Calculated properties

HISS predicts that the CsTlZn2Sb2(11-20) surface (space group P-3m1, No. 164) (t_film = 6.8 Å) has an ionization energy of 3.89 eV. HSE12 gives the (110) surface of TiNb (space group P4/mmm) (9.7 Å film) a density of states within about 0.2 eV of the Fermi level of 0.995 states/eV per atom. GGA-PBEsol predicts that the point defect Zr_{Co} in L10 CoPt (space group P4/mmm, No. 123) (on 1 of 16 sublattice sites) has a substitution energy of -2.23 eV. HSE06 gives a (101) film of V8Pt (about 11 Å thick ({310} on the underlying cubic axes), with Nb for the outermost V) a work function of 3.64 eV. GGA-PBEsol predicts that a neutral C interstitial in RuNi4 (space group I4/m) (30-atom cell) (remark: doubtful: the average over energy may be far from the value at the Fermi level itself, and can even change the other way) has a density of states within about 0.4 eV of the Fermi level of 1.474 states/eV per atom. r²SCAN predicts that the neutral point defect V_{Ti} in TiTaPt2Al4 (space group Pmm2, No. 25) (calculated in a cell of 32 atoms) has a mean outward shift of the defect site's first shell of neighbours of -0.066 Å and a largest shift of a host atom of 0.271 Å. GGA-PBEsol gives the AgCu2Al(001) surface (space group Pmmn, No. 59) (t_film = 14.0 Å) a calculated band gap of 0.00 eV. r2SCAN+rVV10 predicts that the (110) surface of GaO (space group Imm2) (5.8 Å film) has a work function of 5.27 eV. BEEF-vdW gives the neutral point defect Al_{Ir} in IrCuAl6 (space group P4/mmm, No. 123) (32 atoms per supercell, pure elements as reference) (remark: doubtful: it includes the strain energy of another functional's geometry) a defect formation energy of 1.75 eV. BEEF-vdW predicts that Al substituting for In (site 3 of 5) in In5Ga3P4As4 (space group P3m1) (1 in 15) (remark: doubtful: it includes the strain energy of another functional's geometry) has a substitution energy of -0.67 eV. LDA predicts that Ti6TeSe (space group Pm-3, No. 200) has a calculated band gap of 0.00 eV. HSE12s gives the Sc2SbTe(11-20) surface (space group P63/mmc, No. 194) (t_film = 6.1 Å) (remark: doubtful: it includes the strain energy of another functional's geometry) a surface energy of 0.97 J/m2. r²SCAN gives the point defect Cd_{Al} (site 2 of 2) in InGaAl2P4 (space group I-4, No. 82) (on 1 of 10 sublattice sites) a lattice constant a of 5.601 Å, a lattice constant c of 11.15 Å, a mean distance from the doped site to its 4 nearest neighbours of 2.537 Å and a change in volume per atom of 1.019 %. r2SCAN+rVV10+SOC predicts that the point defect Mo_{Si} in ditantalum silicide (Ta2Si) (space group I4/mcm, No. 140) (on 1 of 8 sublattice sites) has a substitution energy of 3.32 eV. PET-OMat-S (machine-learned potential) gives the Hf5Ru4In(110) surface (space group P4/mmm, No. 123) (t_film = 4.5 Å) a surface energy of 1.72 J/m2. WC predicts that the Ti3RhPt2(101) surface (space group P4/mmm, No. 123) (t_film = 10.9 Å) (remark: doubtful: it includes the strain energy of another functional's geometry) has a surface energy of 2.57 J/m2. In the lab, Cu3AsS4 (Pmn21) shows a volume of 18.37 Å³/atom (diffraction). GGA-PBEsol gives Cu3AsS4 (space group Fmm2, No. 42) a volume of 17.8 Å³/atom. BLYP gives the point defect Ag_{Mg} in MgRh2In (space group Fm-3m, No. 225) (12.5% Ag doping) a density of states within about 0.4 eV of the Fermi level of 0.417 states/eV per atom. HISS predicts that Ba2TaO4 (space group I4/mmm, No. 139) has a density of states within about 0.2 eV of the Fermi level of 0.244 states/eV per atom. r²SCAN gives CaMn6As4 (space group P-6m2) (remark: not the ground state) a lattice constant a of 7.358 Å and a lattice constant c of 3.819 Å. HSE06 gives the (001) surface of ScAgTe2 (space group P-421m) (13.7 Å film) an ionization energy of 5.49 eV. PET-OMAD-S+D3(BJ) (machine-learned potential) gives LiZrPtGa (space group F-43m, No. 216) a longitudinal speed of sound in a polycrystal of 4.784 km/s, a transverse speed of sound in a polycrystal of 2.480 km/s and an elastic Debye temperature of 336.0 K. GGA-PBEsol predicts that the neutral point defect V_{Pt} in HfPtGa6 (space group R-3m, No. 166) (32 atoms per supercell, pure elements as reference) has a defect formation energy of 1.94 eV. PBEsol+DMFT gives the (101) surface of Hf2MnB2 (space group P4/mbm) (4.4 Å film) a largest lasting moment of a d shell in the paramagnet of 0.571 μB, a largest instantaneous moment of a d shell of 1.985 μB and a mass enhancement of the quasiparticles of 1.341. GGA-PBEsol gives the WC-type hafnium monosulfide(11-20) surface (t_film = 10.1 Å) a work function of 3.75 eV. r²SCAN predicts that the V5Pd7(100) surface (space group C2/m, No. 12) (t_film = 12.2 Å) (remark: doubtful: the cells may be in different spin or electronic states, so their differences needn't come from the stated change) has a work function of 4.41 eV. r2SCAN+rVV10 gives the neutral point defect Se_{Pt} in TaPtSe2Te2 (space group P-3m1, No. 164) (24 atoms per supercell, pure elements as reference) a defect formation energy of 1.94 eV. HISS+SOC gives the CdSiN2(110) surface (space group I-42d, No. 122) (t_film = 10.1 Å) an electron affinity of 3.30 eV. r²SCAN predicts that the neutral point defect B_{i} in Pd12AgSn3 (space group P4/mmm, No. 123) (calculated in a cell of 32 atoms) (remark: doubtful) has a density of states within about 0.4 eV of the Fermi level of 0.488 states/eV per atom. r2SCAN+rVV10 predicts that a two-dimensional (2D) nanosheet of LiCrBr4 (space group P2/m, No. 10) (3L) has a hole mass (harmonic mean over directions) of 0.871 m_e and a largest spin moment on one atom of 2.963 μB. HSE06 gives Te substituting for Si in FeSi-type RuSi (space group P213) (1 in 16) (remark: doubtful: it includes the strain energy of another functional's geometry) a substitution energy of 3.72 eV. r²SCAN gives Y2PtZn3 (space group Pmm2, No. 25) a lattice constant a of 3.570 Å, a lattice constant b of 4.395 Å and a lattice constant c of 7.628 Å.